## W2RhC (space group P6_3/mmc)
LDA results
volume: 12.6 Å³ per atom

## HfTi4Mn (space group C2/m), biaxial ε_∥ = -3.6%, (001) plane
PBEsol results
remark: without LO-TO splitting
top zone-centre optical mode: 307 1/cm

## SnSiC (space group P-3m1), ε_[1-100] = +1.5%, uniaxial
PBEsol results
lowest ω_opt(Γ) (< 0 if imaginary): 71.53 1/cm

## Cd2SSe (space group P-4m2), +4.5% biaxial strain in the (110) plane, other dimensions held
evGW@r2SCAN results
theoretical E_g^dir: 1.495 eV

## Ta2RhNiCu2Al2 (space group P-4m2)
HSE12s results
DOS within ~0.2 eV of E_F: 0.234 states/eV per atom

## BaSiN2 (space group I-42d), biaxial ε_∥ = +0.8%, (110) plane
SCAN results
ΔE vs. the undeformed cell: 0.775 meV atom⁻¹
mean in-plane stress σ_∥ (positive = tensile): 1.183 GPa

## trifluorophosphine (space group Ama2)
HSE06+D3(BJ) results
theoretical VBM–CBM gap: 7.23 eV

## Y6InBiCO (space group F-43m)
SCAN results
volume: 22.6 Å³ per atom

## Mg2ZnAs2 (space group P3m1)
AFQMC results
cohesive energy: 2.679 eV per atom

## N3SO2F (space group Cc), at 1 GPa
HSE03 results
theoretical E_g^dir: 5.846 eV

## Ga4AlBN6 (space group R3), at 2 GPa
HSE06+BSE results
n at 589 nm including e–h interaction: 2.386

## IrCu8 (space group I4/mmm)
LDA results
remark: doubtful: it includes the strain energy of another functional's geometry
formation energy from the elements: 0.06 eV per atom

## Bi2S2Se (space group R-3m)
r2SCAN+D3(BJ) results
hole effective mass (harmonic mean over directions): 0.714 m_e

## V3B4 (space group Immm), ε_[100] = +2%, uniaxial
HISS results
theoretical VBM–CBM gap: 0.00 eV

## Pd7Au (space group C2/m)
PET-MAD-S 1.6 (machine-learned potential) results
volume: 15.3 Å³ per atom

## CoPd2Ni3As3 (space group Amm2)
r²SCAN results
formation energy from the elements: -0.24 eV per atom

## ZrTaW2Ge2 (space group P4mm), same cell size and shape as ZrTaV2Ge2
PBEsol results
lowest ω_opt(Γ) (< 0 if imaginary): 99.72 1/cm

## Sb3AlNAs3 (space group Cm), +3% biaxial strain in the (001) plane, other dimensions held
r²SCAN results
remark: doubtful: it relaxed to a cell whose proportions differ from the given one's by over 8%
lowest ω_opt(Γ) (< 0 if imaginary): 26.70 1/cm

## Ni2Sn (space group Fd-3m)
HSE06 results
modulus of rigidity (Hill average): 41.52 GPa
E_Hill: 114.0 GPa
C11: 175.4 GPa
C12: 136.4 GPa
C44: 68.44 GPa
isotropic Poisson ratio (VRH): 0.373

## Hf4AgCu (space group P4/mmm)
PBEsol results
DOS within ~0.2 eV of E_F: 0.515 states/eV per atom
modulus of rigidity (Hill average): 57.86 GPa
E_Hill: 150.8 GPa
C11: 207.9 GPa
C12: 71.87 GPa
C13: 105.2 GPa

## Si (space group C2/m), -1% uniaxial strain along [100]
SCC-DFTB (tight binding) results
ΔE vs. the undeformed cell: 0.879 meV atom⁻¹
axial stress under uniaxial loading (tensile positive): -1.324 GPa

## MgZnHgCl6 (space group Cm)
r2SCAN+D3(BJ) results
volume: 23.1 Å³ per atom

## Cu2VS4 (space group P-42m), (001)-plane biaxial strain: +2.4%, cell clamped out of plane
LDA results
DOS within ~0.2 eV of E_F: 0.737 states/eV per atom
ΔE vs. the undeformed cell: 8.619 meV atom⁻¹
mean in-plane stress σ_∥ (positive = tensile): 2.890 GPa

## LaInGe (space group C2/m)
PBEsol results
formation energy from the elements: -0.63 eV per atom

## CaMg2Sb2 (space group P-3m1), ε_[11-20] = +1%, uniaxial
SG4 results
volume: 27.9 Å³ per atom
lab value: unstrained CaMg2Sb2 (P-3m1): volume = 28.51 Å³/atom (diffraction)

## SrZn2P (space group I-4m2), on the lattice of SrAu2P
LDA results
DOS within ~0.2 eV of E_F: 0.394 states/eV per atom
average Fermi velocity: 5.356 10⁵ m/s

## VCr7 (space group I4/mmm)
r²SCAN results
DOS within ~0.2 eV of E_F: 0.537 states/eV per atom

## Pt3NbSe2Te6 (space group P3m1)
r2SCAN+rVV10 results
theoretical VBM–CBM gap: 0.00 eV

## Pb5Ge2Si3 (space group R3m)
PET-OMAD-S (machine-learned potential) results
volume: 27.7 Å³ per atom

## chalcopyrite lithium indium telluride, biaxial ε_∥ = +1.6%, (110) plane
HSE06 results
theoretical VBM–CBM gap: 2.18 eV
lab value: unstrained LiInTe2 (chalcopyrite, I-42d): band gap = 1.46 eV

## Ti2N (space group P-3m1)
HSE06 results
theoretical VBM–CBM gap: 0.00 eV

## MgHg2ZnSe4 (space group R3m), ε_[0001] = +1.6%, uniaxial
rVV10 results
volume: 28.4 Å³ per atom